DFT results

rev-vdW-DF2 run on NbWSe3Te (#156), As substituting for Se (site 3 of 3), doped at 1 in 12, biaxially strained by -1% in the (0001) plane finished: lattice parameter along the a axis = 3.401 Å, cell parameter along the c axis = 13.06 Å, ⟨d⟩ from the doped site to its 3 NNs = 2.537 Å, volume change per atom = -0.950 %
DFT-PBE run on wurtzite AlN (P63mc) finished: lattice parameter along the a axis = 3.129 Å, cell parameter along the c axis = 5.016 Å, ρ = 3.201 g/cm³, ⟨dNN⟩ = 1.902 Å, mean separation ⟨d⟩ between aluminum and its 4 closest neighbors = 1.905 Å [measured: a = 3.112, c = 4.982 Å (wurtzite), density = 3.26 g/cm³ (hexagonal, theoretical)]
DFT-PBEsol run on cubic tungstic oxide, Ta substituting for W, doped with 25% tantalum finished: lattice parameter along the a axis = 3.823 Å, ⟨d⟩ from the doped site to its 6 NNs = 1.953 Å, volume change per atom = 2.346 %
DFT (r2SCAN) run on YAlN2 (#166), Zn substituting for Y, site fraction 1/7 finished: lattice parameter along the a axis = 3.163 Å, cell parameter along the c axis = 15.40 Å, ⟨d⟩ from the doped site to its 6 NNs = 2.287 Å, volume change per atom = -2.473 %
DFT-PBEsol run on MgCdZn2Se4 (#8) finished: lattice parameter along the a axis = 15.15 Å, lattice parameter b = 4.103 Å, cell parameter along the c axis = 7.146 Å, ρ = 4.914 g/cm³, ⟨dNN⟩ = 2.481 Å, lattice angle β of the conventional cell = 117.4 °
DFT-PBE run on NaLiBa2H6 (Fm-3m) finished: lattice parameter along the a axis = 8.249 Å
PBE+D3(BJ) run on ordered W0.5Mo0.5Te2 (#11), Sb substituting for Te (site 4 of 4), doped with 12.5% antimony finished: lattice parameter along the a axis = 6.383 Å, lattice parameter b = 3.465 Å, cell parameter along the c axis = 13.12 Å, ⟨d⟩ from the doped site to its 3 NNs = 2.834 Å, volume change per atom = -1.342 %
DFT-PBEsol run on MgLu2S4 (#141), Sb substituting for Mg, site fraction 1/4 finished: lattice parameter along the a axis = 7.752 Å, cell parameter along the c axis = 10.87 Å, ⟨d⟩ from the doped site to its 4 NNs = 2.624 Å, volume change per atom = 2.001 %
DFT-PBEsol run on O3-NaRhO2 finished: lattice parameter along the a axis = 3.122 Å, cell parameter along the c axis = 15.23 Å [measured: a = 3.097, c = 15.527 Å (diffraction)]
DFT-PBE run on Mg5Zn2O7 (#12) finished: lattice parameter along the a axis = 10.01 Å, lattice parameter b = 3.025 Å, cell parameter along the c axis = 9.064 Å
DFT-PBEsol run on TaNbCN (#156) finished: lattice parameter along the a axis = 3.101 Å, cell parameter along the c axis = 10.53 Å
DFT-PBE run on Sn3SiC4 (Amm2), B substituting for Si, 25% B finished: lattice parameter along the a axis = 3.448 Å, lattice parameter b = 6.901 Å, cell parameter along the c axis = 9.808 Å, ⟨d⟩ from the doped site to its 4 NNs = 1.842 Å, volume change per atom = -1.615 %
DFT-PBEsol run on La3FeO6 (R3), Bi substituting for La (site 1 of 3), 1 in 12 finished: lattice parameter along the a axis = 5.916 Å, cell parameter along the c axis = 14.54 Å, ⟨d⟩ from the doped site to its 6 NNs = 2.353 Å, volume change per atom = -0.414 %
DFT (r2SCAN) run on ScInGa2Se6 (P-3m1), As substituting for Se (next to 3 Ga), 1 in 18 finished: lattice parameter along the a axis = 3.945 Å, ⟨d⟩ from the doped site to its 3 NNs = 2.429 Å, volume change per atom = 0.449 %
DFT-PBEsol run on ε-tungsten semicarbide, F substituting for C (site 2 of 2), site fraction 1/9 finished: lattice parameter along the a axis = 5.250 Å, cell parameter along the c axis = 4.736 Å, ⟨d⟩ from the doped site to its 6 NNs = 2.371 Å, volume change per atom = 1.635 %
DFT-PBEsol run on CsKNiF6 (#216) finished: lattice parameter along the a axis = 8.541 Å
DFT (LDA) run on AlSi2TaO8 (#119) finished: lattice parameter along the a axis = 6.219 Å, cell parameter along the c axis = 5.932 Å
DFT-PBEsol run on Cd2NF (#166) finished: lattice parameter along the a axis = 3.455 Å, cell parameter along the c axis = 16.64 Å, ρ = 7.471 g/cm³, ⟨dNN⟩ = 2.375 Å, smallest interatomic separation = 2.315 Å
DFT (LDA) run on GeSi9 (R3m) finished: lattice parameter along the a axis = 3.841 Å, cell parameter along the c axis = 46.93 Å
DFT-PBEsol run on B1 zirconium mononitride finished: lattice parameter along the a axis = 4.544 Å, ρ = 7.449 g/cm³, ⟨dNN⟩ = 2.272 Å, smallest interatomic separation = 2.272 Å [measured: a = 4.567 Å (NaCl type), density = 7.35 g/cm³ (theoretical full density)]
DFT-PBEsol run on LaSi2TaO8 (#119) finished: lattice parameter along the a axis = 6.866 Å, cell parameter along the c axis = 5.977 Å, ρ = 5.940 g/cm³, ⟨dNN⟩ = 1.743 Å, smallest interatomic separation = 1.632 Å
DFT-PBEsol run on ZrTiCoSi2 (I-4m2) finished: lattice parameter along the a axis = 3.758 Å, cell parameter along the c axis = 10.59 Å
PBE+D3(BJ) run on Mo2SSe3 (P3m1), Re substituting for Mo (next to 6 Se), 1 in 8 finished: lattice parameter along the a axis = 3.227 Å, cell parameter along the c axis = 12.53 Å, ⟨d⟩ from the doped site to its 6 NNs = 2.518 Å, volume change per atom = -1.365 %
DFT-PBE run on GaAlO3 (#161) finished: lattice parameter along the a axis = 4.937 Å, cell parameter along the c axis = 13.34 Å, ρ = 5.120 g/cm³, ⟨dNN⟩ = 1.901 Å, mean separation ⟨d⟩ between gallium and its 6 closest neighbors = 2.028 Å